Computed values

SrRuZn₂ (R-3m), ISPIN = 1 | r2SCAN | mass density 6.89 g/cc | cohesive energy per atom 2.86 eV per atom | N(EF) 0.34 per eV per atom
NbTcB (Pmma) | r2SCAN | ΔHf -0.64 eV per atom
Rb₂LiIrF₆ (Fm-3m), gap: HSE06, wavelength: 589, thickness: 500 | r2SCAN with independent particles and HSE06's gap, at 589 nm | refractive index n at 589 nm (below the direct band gap) 1.59 | birefringence Δn at 589 nm for a photon energy below the direct gap 0.000
Zr₄Ir₇Sn₆ (Im-3m) | PBE | theoretical band gap Eg 0.00 eV
NiSb2O6 (P42/mnm) | r2SCAN+rVV10 | cell volume per atom 11.1 Å³ per atom
Ta₂NbCl₇ (I4/mmm) | HSE06 | theoretical minimum vertical gap between the valence and conduction bands 1.21 eV
Nb₅B₂P (I4/mcm) | r2SCAN | mass density 7.63 g/cc | formation energy ΔEcp relative to the most competing phases 423 meV per atom | cohesive energy per atom 6.42 eV per atom | N(EF) 0.62 per eV per atom
Y2Rh (I4/mcm) | r2SCAN | mass density 6.31 g/cc | formation energy ΔEcp relative to the most competing phases 59 meV per atom | cohesive energy per atom 5.17 eV per atom | N(EF) 1.03 per eV per atom
Sr₂Zn₂ZrN₄ (R-3m) | r2SCAN | ΔHf -0.91 eV per atom
YCr₄P₂ (P4₂/mnm) | r2SCAN | cell volume per atom 15.3 Å³ per atom
BaAgGe (P-6m2) | r2SCAN | mass density 6.08 g/cc | formation energy ΔEcp relative to the most competing phases 67 meV per atom | cohesive energy per atom 3.37 eV per atom | N(EF) 0.85 per eV per atom
K₂OsTaO₆ (Imma) | a study of an altermagnet's splitting in HSE06 (with r2SCAN+rVV10's k-mesh correction) | HSE06 mean altermagnetic band splitting 0.043 eV
WO₃ (P2₁/c) | r2SCAN+rVV10 | cell volume per atom 12.7 Å³ per atom [measured: WO3 (P4/nmm): volume = 13.83 Å³/atom (diffraction)]
CaSbTe (P4/nmm) | r2SCAN | theoretical band gap Eg 0.00 eV
PbSn₂Br₆ (C2/m) | r2SCAN+rVV10 | theoretical band gap Eg 2.51 eV
alpha″-Fe₈N, transition: Curie | r2SCAN linear response, Monte Carlo | linear-response Curie temperature TC 1697 K [measured: Curie temperature = 810 K]
(C₄H₆O₂)(Br₂) (P2₁/c) | r2SCAN+D4 | net magnetic moment μ 0.00 μB per atom
WRu₄Al₃ (Im-3m) | r2SCAN | net magnetic moment μ 0.00 μB per atom
Mn₂OI₂ (I4/mmm) | r2SCAN+U+rVV10 | net magnetic moment μ 0.00 μB per atom
LiLuMgTe₃ (R3m) | r2SCAN+rVV10 | cell volume per atom 29.3 Å³ per atom
LuHf₄O₃ (R-3m) | HSE06 | net magnetic moment μ 0.00 μB per atom
KCuZnAs₄ (I-4m2) | r2SCAN+rVV10 | ΔHf -0.19 eV per atom
Os₃As₂P₄ (Pnnm) | r2SCAN | ion-clamped dielectric constant (r²SCAN) 16.83
CaSe·2H2O (P4mm), compare: mixture | RPBE | volume V from the Hammer–Hansen–Nørskov functional (RPBE) 12.14 Å³ per atom | E_form (GGA-RPBE) -1.096 eV per atom